1. Al1 Cu2 O4 Sc1 (P-3m1): SCAN (remark: doubtful) average electron effective mass 0.65 m_e
2. α-tungsten silicide: PBE density of states within about 0.2 eV of the Fermi energy 0.085 states/eV per atom
3. GaTe, sheet, +3% uniaxial strain in its plane, at right angles to a shortest lattice vector: PW91 E_vac − E_CBM 4.07 eV
4. O6 Pb2 Sn1 Ti1 (P4/mmm): MACE-MPA-0 (machine-learned potential) atomic volume 13.2 Å³ per atom
5. Ga1 Nb2 Ni3 (P63/mmc): PBE formation enthalpy -0.30 eV/atom
6. Al3 Zr4 (P6/mmm), ε_biax = -1.2% in the (0001) plane: EAM (force field) (remark: doubtful: it relaxed to a cell whose proportions differ from the given one's by over 8%) ΔE vs. the undeformed cell 3.176 meV atom⁻¹, avg. in-plane stress (+ = tension) -2.121 GPa
7. Mn1 Ni1 Se1 Te1 (P3m1): WC density of states within about 0.2 eV of the Fermi energy 0.457 states/eV per atom, mean Fermi velocity ⟨vF⟩ 3.900 10⁵ m/s, spin polarization near the Fermi level 38.48 %, highest spin moment of any atom 3.908 Bohr magnetons
8. Ag1 Bi1 Se1 Te1 (R3m), ε_biax = -1.2% in the (11-20) plane: PBEsol atomic volume 31.4 Å³ per atom
9. O8 Tl1 V3 (P21/m): r2SCAN net spin moment 0.00 μB/atom
10. Cd2 Hg1 S1 Se2 (I-4m2): Stillinger-Weber (force field) atomic volume 26.9 Å³ per atom
11. Bi1 O2 Rb1 (R-3m): MACE-MPA-0 (machine-learned potential) GH 34.43 GPa, Young's modulus (Voigt–Reuss–Hill average) 87.71 GPa, elastic constant C11 120.7 GPa, elastic constant C12 42.37 GPa, elastic constant C13 36.51 GPa, elastic constant C33 110.4 GPa
12. Ag1 S1 Te1 Y1 (Pmm2), (001) plane strained biaxially by +2%, remaining dimensions unchanged: GLLB-SC average electron effective mass 0.43 m_e
13. PbTi2HfS6 (P4/mmm): r2SCAN (remark: doubtful) density of states within about 0.2 eV of the Fermi energy 0.501 states/eV per atom
14. Al1 In2 O6 Sc1 (R3): PBE average electron effective mass 0.34 m_e
15. Al4 Ba1 (I4/mmm), ε_biax = +1.5% in the (001) plane: r2SCAN atomic volume 24.2 Å³ per atom
16. diantimony triselenide, atomically thin sheet: PBE0@PBE calculated energy band gap 1.86 eV
17. Al1 Ba1 La1 O4 (I4mm): PBEsol Debye temperature ΘD from the average sound velocity 463.9 K
18. Ce2 Hf1 O6 (P-3m1): MACE-MPA-0 (machine-learned potential) formation enthalpy -3.61 eV/atom
19. MoSSe, sheet, +3% biaxial strain in its plane: PET-OMat-S (machine-learned potential) (remark: without LO-TO splitting) ω_max(Γ) 405 cm-1
20. Mg1 O4 Sn3 (Cm): rev-vdW-DF2 average electron effective mass 0.39 m_e
21. K2 Nb1 O6 Ta1 (P4/mmm), +1.8% [001]/[100] shear strain: LDA ΔE vs. the undeformed cell 1.194 meV atom⁻¹, shear stress 1.774 GPa
22. Co1 Ni1 O2 (R-3m), -0.75% [0001] uniaxial strain: PBEsol ⟨ε⊥⟩ 0.342 %
23. zincblende indium monoarsenide, ε_biax = +0.75% in the (110) plane: PBEsol+D3(BJ)-ATM atomic volume 27.7 Å³ per atom [experiment: unstrained InAs (F-43m): volume 27.79 Å³/atom (diffraction)]
24. Ge1 N2 O1 Si1 (Cc), -2% [010] uniaxial strain: HSE06@PBE calculated lowest direct bandgap 5.474 eV